{"formula": "V2Os3", "sg": "I4/mmm", "xc": "r²SCAN", "formation energy [eV/atom]": -0.16}
{"formula": "Zr2InN", "sg": "R-3m", "xc": "r2SCAN+SOC", "formation energy [eV/atom]": -1.19}
{"formula": "GdMnCo4", "sg": "F-43m", "xc": "SevenNet-0 (machine-learned potential)", "remark": "not the ground state", "formation energy [eV/atom]": -0.05}
{"formula": "CaNiPb", "sg": "P4/nmm", "xc": "HSE", "formation energy [eV/atom]": -0.31}
{"formula": "Ti2NbV3N6", "sg": "R3", "xc": "r²SCAN", "formation energy [eV/atom]": -1.32}
{"formula": "IrF3", "sg": "R-3c", "observed": "formation enthalpy -1013 kJ/mol for Ir2F6 (0 K)", "xc": "r²SCAN", "formation energy [eV/atom]": -1.52}
{"formula": "Mg3CaO4", "sg": "Pmmm", "xc": "HSE", "formation energy [eV/atom]": -2.79}
{"formula": "CdZn3Se3Te", "sg": "Pmm2", "xc": "r²SCAN", "formation energy [eV/atom]": -0.74}